Calculated properties

With HSE06+D3, we obtain for hcp ruthenium an a-axis length of 2.657 Å and a lattice parameter c of 4.196 Å. When it is measured, a = 2.706, c = 4.282 Å (polycrystal, X-ray diffraction).
Calculations on titanium tin carbide MAX phase with rev-vdW-DF2 yield an a-axis length of 3.160 Å and a lattice parameter c of 13.678 Å. Experimentally, Ti2SnC (P63/mmc) has a = 3.163, c = 13.675 Å.
Calculations on cubic lithium sulfide with RPBE yield a formation energy from the elements of -1.30 eV/atom. In experiments on Li2S (Fm-3m), the formation enthalpy is -441.4 kJ/mol, or -1.525 eV/atom (298 K).
Calculations on Nd10OSe14 (space group I41/acd, No. 142) with vdW-DF2 yield a cell volume per atom of 28.1 Å3/atom. In experiments on Nd10OSe14 (I41/acd), the volume is 25.10 Å³/atom (293 K, diffraction).
With r2SCAN, we obtain for Rb2CuVS4 (space group Fddd) a formation energy from the elements of -1.22 eV/atom.
With LDA, we obtain for α-bismuth ferrite a c33 of 150 GPa, a c44 of 40.3 GPa and a c66 of 42.6 GPa. Measurements on BiFeO3 (R3c) find a C44 of 40 GPa (by acoustic pump-probe spectroscopy, on a single crystal).
With G0W0@HSE06, we obtain for NaCl-type rubidium iodide (cell and ions relaxed in r2SCAN+rVV10) a computed energy band gap of 6.63 eV. Measurements on RbI (Fm-3m) find a band gap of 5.8 eV.
With r²SCAN0, we obtain for Cu2MnAl Heusler alloy (space group Fm-3m) a formation energy from the elements of -0.23 eV/atom.
With revTPSS, we obtain for Mo2Hf (space group Fd-3m, No. 227) a total magnetic moment per atom of 0.00 Bohr magnetons per atom.
Calculations on Nb2K4S11 (space group Pca21, No. 29) with rVV10 yield an a-axis length of 13.163 Å, a lattice parameter b of 7.406 Å and a lattice parameter c of 17.968 Å. When it is measured, a = 13.107, b = 7.471, c = 17.966 Å (293 K, diffraction, on the paper's own axes).
Calculations on Heusler SnHfRu2 (space group Fm-3m, No. 225) with OFR2 yield an a-axis length of 6.376 Å.
Calculations on cubic barium fluoride with revPBE (remark: without LO-TO splitting) yield a highest phonon wavenumber at q = 0 (without LO–TO splitting) of 218 1/cm. In the lab, it shows a highest zone-centre phonon of 240.9 cm⁻¹ (fluorite, single crystal, 300 K, Raman spectroscopy).